Simulation summary

According to r²SCANh, Ba<sub>2</sub>Bi<sub>2</sub>O<sub>5</sub> (space group No. 14) (under 3 GPa pressure) has a computed lowest direct band-gap energy E<sub>dir</sub> of 2.935 eV.

According to HSE06, NaFeO3 (space group R-3) has a magnetization M of 0.00 Bohr magnetons per atom.

At the PBEsol level, Ni<sub>5</sub>Ru (space group No. 38) ((010) in-plane biaxial strain of +3.6%) shows a magnetization M of 0.60 Bohr magnetons per atom.

At the MACE-MPA-0 (machine-learned potential) level, AgMo (space group No. 221) shows a volume per atom of 17.1 A^3/atom.

At the AM05 level, Au<sub>4</sub>BSi (space group No. 12) shows a N(E) within ~0.2 eV of E<sub>F</sub> of 0.279 states/eV per atom.

At the r2SCAN level, AlCuPd<sub>2</sub> (space group No. 225) shows an enthalpy of formation of -0.64 eV per atom.

Measurements on unstrained Ga (Cmcm) find a volume of 18.68 Å³/atom (257 K, diffraction). According to r2SCAN, Ga (space group No. 166) ((0001) in-plane biaxial strain of -2.25%) has a volume per atom of 20.9 A^3/atom.

At the TM level, RbCuMgS2 (space group Cmme) (remark: doubtful) shows an effective mass of electrons of 0.40 m_0.

Experimentally, unstrained InTe (tetragonal TlSe-type, I4/mcm) has a band gap of 0.4 eV (77 K, scanning tunnelling spectroscopy). According to HISS, tetragonal InTe (space group No. 140) (uniaxial [001] strain of +2.4%) has a computed lowest direct band-gap energy E<sub>dir</sub> of 0.566 eV and a median energy of optical transitions of 3.528 eV.

At the MACE-MPA-0 (machine-learned potential) level, RbTe (space group No. 55) (uniaxial [100] strain of +2.4%) shows a volume per atom of 43.6 A^3/atom.

According to PBEsol, SrCuO2 (space group Cmcm) (-3.6% uniaxial strain along [001], other dimensions held) has a N(E) within ~0.2 eV of E<sub>F</sub> of 0.170 states/eV per atom, an energy difference ΔE with respect to the unstrained lattice of 15.11 meV/atom and a uniaxial normal stress (compression negative) of -9.695 GPa.

When C8H7BrO2 (P-1) at ambient pressure is measured, the volume is 10.70 Å³/atom (173 K, diffraction). At the rVV10 level, C<sub>8</sub>H<sub>7</sub>BrO<sub>2</sub> (space group No. 2) (under 2 GPa pressure) (remark: doubtful: the cell isn't fully relaxed) shows a volume per atom of 9.4 A^3/atom.

According to HSE06, MnN (space group No. 139) (under biaxial strain of +2% in the (100) plane, other dimensions fixed) has a magnetization M of 0.00 Bohr magnetons per atom.

According to HSE06, Ca<sub>4</sub>N<sub>2</sub>Se (space group No. 63) has a computed lowest direct band-gap energy E<sub>dir</sub> of 1.885 eV.

According to PET-OMat-S (machine-learned potential), CrRh<sub>6</sub>Y (space group No. 123) has a modulus of rigidity (Hill average) of 94.13 GPa, a Young's modulus (Voigt–Reuss–Hill average) of 240.1 GPa, an elastic stiffness coefficient c<sub>11</sub> of 276.1 GPa, an elastic stiffness coefficient c<sub>12</sub> of 140.3 GPa, an elastic stiffness coefficient c<sub>13</sub> of 126.4 GPa and an elastic stiffness coefficient c<sub>33</sub> of 264.2 GPa.

At the PBEsol level, BiF<sub>3</sub> (space group No. 194) (under 5 GPa pressure) shows a median energy of optical transitions of 7.718 eV.

According to HSE06, As<sub>4</sub>LaSc<sub>3</sub>Se<sub>4</sub> (space group No. 6) ((010) in-plane biaxial strain of +1.5%) has a computed lowest direct band-gap energy E<sub>dir</sub> of 1.008 eV, an energy difference ΔE with respect to the unstrained lattice of 3.636 meV/atom and an average in-plane normal stress (+ tensile, − compressive) of 1.988 GPa.

According to rMS-RPBEl, HfIn<sub>2</sub>Zn<sub>12</sub>Zr (space group No. 139) (in the HfZrPd<sub>12</sub>In<sub>2</sub> lattice) has a N(E) within ~0.4 eV of E<sub>F</sub> of 0.426 states/eV per atom.

At the PBEsol level, PbRh<sub>4</sub>Sc<sub>2</sub>Zn (space group No. 166) shows a lowest q = 0 optical phonon frequency ν<sub>opt</sub> (minus sign if imaginary) of 99.15 cm⁻¹.

According to PBEsol+D3(BJ), Ga<sub>2</sub>O<sub>4</sub>Zn spinel has a harmonic average of the effective mass of holes over crystal directions of 1.628 m_0.

According to revM11, Zn5CdS2Se4 (space group P1) has a computed lowest direct band-gap energy E<sub>dir</sub> of 7.077 eV.

According to r2SCAN, GeLi<sub>2</sub>Se<sub>4</sub>Sn (space group No. 121) has a volume per atom of 23.5 A^3/atom.

According to EAM (force field), FeNi<sub>8</sub>Pt<sub>3</sub> (space group No. 10) has a modulus of rigidity (Hill average) of 65.97 GPa, a Young's modulus (Voigt–Reuss–Hill average) of 178.7 GPa, a ν<sub>VRH</sub> of 0.355, a v<sub>L</sub> (polycrystal) of 4.681 km/s, a shear sound speed (polycrystalline) of 2.220 km/s and a Debye characteristic temperature from elastic data of 329.6 K.

At the HSE06 level, CdCeZn (space group No. 194) (in the CeZnIn lattice) shows a computed band-gap energy of 0.00 eV.